Simulation summary

compound & symmetry & system & functional & result & expt. \\
\hline
trigonal Te & P3121 & - & r²SCAN+D4 & V/N 35 Å³ per atom & volume 33.94 Å³/atom (diffraction) \\
ordered Ga₀.₇₅Al₀.₂₅N & Pm, no. 6 & external pressure of 20 GPa & DFT-PBEsol & effective mass of electrons 0.25 m_0 & - \\
PbTiO₃ (lead titanium oxide) & P4mm, no. 99 & (100)-plane biaxial strain: +3.6% & GW (G₀W₀@PBE) & theoretical E_g^dir 3.733 eV & - \\
Li₂TaNbO₆ & R3̄, no. 148 & under biaxial strain of +1.6% in the (0001) plane, other dimensions fixed & TPSS & effective mass of electrons 0.60 m_0 & - \\